First-principles data

PBEsol gives NbP (space group I4₁md, #109) (uniaxial strain ∥ [001]: +2%, transverse dimensions constant) a mean distance to the nearest neighbour of 2.536 Å, a shortest distance from Nb to its first shell of neighbours of 2.536 Å and a longest distance from Nb to its first shell of neighbours of 2.537 Å.
AM05 gives Ta₄AlSiC₂ (space group Pm, #6) (P = 20 GPa) a computed band gap of 0.00 eV.
PBEsol gives Sc₃Y₂N₅ (space group C2/m, #12) a volume of 12.5 Å³/atom.
PBE gives Nb₂WCN₂ (space group P3m1, #156) (uniaxial strain ∥ [0001]: +1.6%, transverse dimensions constant) a computed band gap of 0.00 eV.
PBEsol gives SiGe (space group P63/mmc) a volume of 17.6 Å³/atom.
PBE predicts that PbSi₄CGe₄ (space group Imm2, #44) (biaxial ε_∥ = +1%, (001) plane) (remark: doubtful) has a density of states within about 0.2 eV of the Fermi level of 0.119 states/eV per atom.
HSEsol predicts that an atomically thin sheet of SrBrI has a computed band gap of 5.49 eV.
PBE predicts that Ti2WMoS8 (space group P3m1) (+1.2% shear strain between [1-100] and [11-20]) has a density of states within about 0.4 eV of the Fermi level of 0.190 states/eV per atom.
RPBE predicts that AgNbO₂S (space group Ima2, #46) has a hole mass (harmonic mean over directions) of 0.778 m_e.
HSE06@PBE gives NaLaZr2O6 (space group P4/mmm) a computed smallest direct gap of 5.238 eV.
HSE06@PBE predicts that Li₂CaSiO₄ (space group I4̄2m, #121) (P = 2.5 GPa) has a computed band gap of 7.43 eV.
GFN1-xTB (tight binding) gives NbW₃S₂Se₆ (space group Cm, #8) (biaxial ε_∥ = +0.8%, (001) plane) (remark: doubtful: the average over energy may be far from the value at the Fermi level itself, and can even change the other way) a density of states within about 0.4 eV of the Fermi level of 0.313 states/eV per atom.
PBE gives Pt₂CuAl₆ (space group I4/mmm, #139) a computed band gap of 0.00 eV.
HSE06@PBE predicts that ordered W₀.₅Mo₀.₅O₃ (space group P4mm, #99) (biaxial ε_∥ = -1.6%, (001) plane) has a computed smallest direct gap of 1.811 eV.
AM05 gives HfSnO₄ (space group Cmmm, #65) (biaxial ε_∥ = +0.8%, (100) plane) a volume of 12.7 Å³/atom.
HSE06 predicts that BaSrMoWO₈ (space group I4̄, #82) has a computed band gap of 5.52 eV.
PBE+D3(BJ) predicts that SiPBr (space group Ima2) (+3% uniaxial strain along [001], other dimensions held) has a mean distance to the nearest neighbour of 2.267 Å, a shortest distance from P to its first shell of neighbours of 2.155 Å and a longest distance from P to its first shell of neighbours of 2.155 Å.
TPSS gives Hf₄Mo₂CN₅ (space group P3̄m1, #164) a density of states within about 0.4 eV of the Fermi level of 0.393 states/eV per atom.
PBE predicts that SrC2N2S2 (space group C2/c) (remark: doubtful) has a hole mass (harmonic mean over directions) of 1.587 m_e.
PBE predicts that InGaAlSb₃ (space group Cm, #8) has a mean distance from the Sb site to its first shell of neighbours of 2.745 Å.
non-SCC DFTB (tight binding) gives SiO₂ (space group Fd3̄m, #227) (biaxial ε_∥ = +1%, (110) plane) a volume of 16.4 Å³/atom. Experimentally, unstrained SiO2 (Fd-3m) has a volume of 15.04 Å³/atom (diffraction).
PET-OMat-S (machine-learned potential) gives Sr6N2PSb (space group P4/mmm) an elastic constant C44 of 34.05 GPa.
r2SCAN predicts that Ti₃Ni₃Al₂ (space group Pm, #6) has a density of states within about 0.2 eV of the Fermi level of 0.820 states/eV per atom.
PBE+D3(BJ) predicts that Sn₃S₅Se (space group Cm, #8) (shear strain of +0.75% between the [100] and [010] directions) has an energy relative to the unstrained cell of 0.078 meV/atom and a shear stress of 0.150 GPa.